DFT results

HgPbS2 [P3m1]; HISS; atomic volume: 30 Å3/atom
ordered Zn0.5Mg0.5Se0.25Te0.75 [R3m], uniaxially strained by +2% along [11-20], zero transverse strain; HSE06; wavenumber of the lowest-lying optical phonon at the Brillouin zone centre (negative if imaginary): 33.36 cm⁻¹
Al2AuNi [P3m1]; r²SCAN; atomic volume: 15 Å3/atom
Ti2NbZrSi4 [Pm]; r2SCAN+SOC; formation energy: -0.8 eV atom⁻¹
Sb6S2Se2Te5 [C2/m]; r2SCAN+D3(BJ); atomic volume: 30 Å3/atom
ordered Cs0.5Rb0.5O [Imm2]; DD-r2SCANH; calculated E_gap: 4.7 eV
CdGeAsSb [Cc], biaxial ε∥ = +2%, (100) plane; r²SCAN (remark: without LO-TO splitting); ω_max(Γ): 236 cm⁻¹
AuCrLu2C [P4/mmm], at 4 GPa; r²SCAN; calculated E_gap: 0.0 eV
fluorite-type SrCl2; optB88-vdW; atomic volume: 29 Å3/atom [expt.: volume = 28.30 Å³/atom (diffraction)]
Ga2AlNP2 [I-4m2], -2.4% biaxial strain in the (001) plane; PBEsol; calculated minimum direct energy gap: 0.365 eV
NbCsNa2O4 [I-42m], biaxial ε∥ = -1%, (001) plane; HISS; atomic volume: 18 Å3/atom
ZrTi3S8 [R-3m], at 6 GPa; optB88-vdW; atomic volume: 19 Å3/atom